Computed values

When lithium incorporated on the gallium sublattice (12-fold site) in tetragonal ZrIrGa5 in P4/mmm, no. 123 (1 in 20) is calculated with HISS, the density of states N(E) averaged over approximately EF ± 0.4 eV is 0.267 states/eV per atom.
We ran HSE06 on polar orthorhombic HfO2 in Pca21, no. 29 and found that its volume is 11 A^3/atom. Experimentally, HfO2 (P21/c) has a volume of 11.53 Å³/atom (diffraction).
When hexagonal YCuP in P-6m2, no. 187 is calculated with PET-OMat-S (machine-learned potential) (remark: without LO-TO splitting), the highest optical phonon frequency at Γ is 338 cm⁻¹.
We ran rev-vdW-DF2 on a neutral vacancy on the magnesium sublattice (site 1 of 2) in rhombohedral Mg2IrCuO6 in R3, no. 146 (40-atom cell, from the pure elements) (remark: doubtful: it includes the strain energy of another functional's geometry) and found that its formation energy E_f is 6.3 eV.
We ran GGA-PBEsol on europium incorporated on the strontium sublattice in cubic SrCa3Mg in Pm-3m, no. 221 (1 in 6) and found that its density of states N(E) averaged over approximately EF ± 0.4 eV is 1.224 states/eV per atom, its spin polarization near the Fermi level is 10.06 %, its total magnetization of the cell is 7.614 μ_B and its maximum atom-resolved spin moment is 7.107 μ_B.
When monoclinic NiAu2Sn4(110) in C2/m, no. 12 (7.7 Å film) is calculated with HSE06, the density of states N(E) averaged over approximately EF ± 0.2 eV is 0.380 states/eV per atom.
We ran MS1 on a 2D sheet of monoclinic CaPb2Br6 in C2/m, no. 12 (1 layer) (remark: doubtful) and found that its reciprocal of the direction-averaged inverse hole effective mass is 2.109 mₑ.
We ran r²SCAN on MnZn2N3 in Cmc21 (remark: not the ground state) and found that its maximum atom-resolved spin moment is 1.768 μ_B.